Compound; Space group; System; measured; Functional; Remark; Result
BeAg2GeTe4; I-42m; -; -; r2SCAN+SOC; -; atomic volume 28.9 Å³/atom
ZrSi2 (zirconium disilicide); Cmcm, No. 63; under an applied pressure of 9 GPa; ZrSi2 (Cmcm) at ambient pressure: volume 16.71 Å³/atom (diffraction); MS-PBEl; -; atomic volume 15.7 Å³/atom
MgO8P2Sn; C2/m, No. 12; -1.5% isotropic strain within the (100) plane; -; PBEsol; without LO-TO splitting; top zone-centre optical mode 1227 cm-1
LaS4Tl2Y; P2/m, No. 10; -; -; r2SCAN; -; low-frequency dielectric constant 24.8
Au2SiSe3; Cc; -; -; r2SCAN; -; atomic volume 25.1 Å³/atom
MgO4Y2; Imma, No. 74; -; -; r2SCAN; -; "lowest zone-center optical phonon frequency (negative if imaginary) 100.5 cm-1; lattice thermal conductivity (κxx + κyy + κzz)/3 at 300 K 5.779 W m-1 K-1; directionally averaged lattice thermal conductivity at 300 K without isotope scattering 5.784 W m-1 K-1"
AlNbO4 (aluminium niobate); I41md, No. 109; [001], [100] shear strain component = +1.5%; -; PBEsol; without LO-TO splitting; top zone-centre optical mode 847 cm-1
CoSiTi4; I422, No. 97; -; -; r2SCAN; -; formation energy from the elements -0.41 eV/atom
In2SSe5Y2; Cm, No. 8; under uniaxial strain of -1.5% in the [001] direction; -; PET-OMat-S+D3(BJ) (machine-learned potential); -; "energy relative to the unstrained structure 0.943 meV atom⁻¹; uniaxial stress σ (positive in tension) -0.748 GPa"
AsCa2MgSb; Cmc21, No. 36; -; -; r2SCAN; -; harmonic mean of the directional hole effective masses 0.297 mₑ
Ag3LaZn2; P6/mmm, No. 191; at the lattice parameters of LaPt3Zn2; -; r2SCAN; -; ρ0λ along c 7.638 10⁻¹⁶ Ω m²
Ta2CuAl5; P4/mmm; on the lattice of Mo2CuAl5; -; rSCAN; -; mean density of states in a window of roughly ±0.2 eV centred on EF 0.513 states/eV per atom
Cd3MgO6Zn2; P3m1, No. 156; -; -; r2SCAN; -; atomic volume 14.0 Å³/atom
AlB8Mo2Ta; P6/mmm, No. 191; -; -; r2SCAN; -; "basal-plane resistivity due to electron-phonon scattering at 300 K 23.30 μΩ-cm; phonon-limited resistivity along the c axis at 300 K 60.85 μΩ-cm; λ 0.714; conduction-electron mean free path at 300 K 4.438 nm"
Ca2HfZrP4; P2/m; -; -; PBEsol+SOC; -; mean density of states in a window of roughly ±0.2 eV centred on EF 0.149 states/eV per atom
SSe2Sn4Te; C2/m, No. 12; -; -; PBEsol; without LO-TO splitting; top zone-centre optical mode 169 cm-1
ScTiB4; P6/mmm; -; -; r2SCAN; -; "λ 0.253; conduction-electron mean free path at 300 K 17.25 nm"
GaHgI4; P-1, No. 2; -; -; HSE06+D3(BJ); -; atomic volume 36.7 Å³/atom
cubic BaSnO3; Pm-3m; -; a = 4.1 Å (perovskite), density 7.24 g/cm³; HSE06; -; "lattice parameter a 4.125 Å; volumetric mass density 7.194 g/cm^3; avg. NN distance rNN 2.233 Å"
CaCo2Pb2Sc; P-3m1, No. 164; -; -; HSE06; -; atomic volume 20.8 Å³/atom
AgGa2NaTe4; I-4, No. 82; -1.5% isotropic strain within the (001) plane; -; HSE06; -; atomic volume 32.4 Å³/atom
AlPt3; P-6m2, No. 187; -; -; SCAN; -; mean density of states in a window of roughly ±0.2 eV centred on EF 0.446 states/eV per atom
TiP (titanium monophosphide); R3m, No. 160; -; -; r2SCAN; -; atomic volume 15.5 Å³/atom
Cu9RhSn2; Immm, No. 71; -; -; LDA; -; mean density of states in a window of roughly ±0.4 eV centred on EF 0.439 states/eV per atom
BaCaIn2N2; Imma, No. 74; -; -; PET-OMAD-S (machine-learned potential); -; lowest zone-center optical phonon frequency (negative if imaginary) -154.5 cm-1
AuCaO2; C2/m, No. 12; -; -; PBEsol; -; "lattice parameter a 6.804 Å; b 9.489 Å; lattice parameter c 3.421 Å; volumetric mass density 8.090 g/cm^3; avg. NN distance rNN 2.124 Å; conventional-cell β 90.15 deg"
C2Ga2MoTa3; P3m1, No. 156; -; -; r2SCAN+SOC; -; mean density of states in a window of roughly ±0.2 eV centred on EF 0.408 states/eV per atom
CdF6MgRb2; Fm-3m, No. 225; -; -; PET-MAD-S 1.6 (machine-learned potential); -; bulk modulus B 68 GPa
STe3Zr2; Cm, No. 8; -; -; LDA; -; mean density of states in a window of roughly ±0.4 eV centred on EF 0.267 states/eV per atom
S2SeZn3; R3m, No. 160; -; -; HSE06; -; computed band-gap energy 2.63 eV
YSc4InN6; Pmmm; -; -; PET-OMAD-S+D3(BJ) (machine-learned potential); -; "G_Hill 139.9 GPa; VRH-averaged elastic modulus E 340.4 GPa; Poisson's ratio (Hill) 0.217; polycrystalline P-wave velocity 8.337 km s⁻¹; aggregate shear-wave velocity VS 5.014 km s⁻¹; elastic Debye temperature θD 728.8 K"
AuHfSc2; P4/mmm, No. 123; -; -; HISS; -; atomic volume 21.7 Å³/atom